Calculated properties

GdIr2Si2 in I4/mmm, under biaxial strain of +1% in the (001) plane by DFT (r2SCAN) → net spin moment 0.00 μB/atom
chromium trichloride in R-3c by DFT-LDA → net spin moment 0.00 μB/atom; vs observed: CrCl3 (rhombohedral low-temperature phase, R-3): saturation moment per atom 0.75 μB (in a saturating field, 2 K, magnetization)
TiAgCu in I4mm by DFT (r2SCAN) → net spin moment 0.21 μB/atom
MnFeB2 in Amm2 by WC → net spin moment 0.86 μB/atom; vs observed: MnFeB2 (alloy, Pnma): saturation moment per atom 0.6816 μB (magnetometry)
CsCl-type CoFe, under biaxial strain of -1.2% in the (110) plane by hybrid DFT (HSE06) → net spin moment 2.49 μB/atom; vs observed: unstrained CoFe (CsCl type (B2), Pm-3m): saturation moment per atom 2.35 μB (atomically ordered)
CrRh2Sn in I4/mmm, -2% axial strain in the [110] direction by HSE03 → net spin moment 0.00 μB/atom
CoFeO3 in R3c by rVV10 → net spin moment 0.00 μB/atom
AlV3O6 in R3 by DFT (r2SCAN) (remark: not the ground state) → net spin moment 0.60 μB/atom
Ir3Ni in R-3m by hybrid DFT (HSE06) → net spin moment 0.26 μB/atom
VPb2I6 in C2/m by r2SCAN+rVV10 → net spin moment 0.33 μB/atom
Fe3PbSi2 in P-6m2 by AM05 → net spin moment 0.79 μB/atom
MnPd2Pb in Fm-3m, under biaxial strain of +1.2% in the (001) plane by DFT (r2SCAN) → net spin moment 1.12 μB/atom
MnCo5Ni2 in I4/mmm by DFT (PBEsol) → net spin moment 1.41 μB/atom
Ru2Cu in P-6m2, in the unit cell of Ru2Rh by DFT-LDA → net spin moment 0.00 μB/atom
Ag3PdNi in P2/m, at 8 GPa by DFT (r2SCAN) → net spin moment 0.10 μB/atom
Pd3FeAg2 in P4/mmm by BLYP → net spin moment 0.63 μB/atom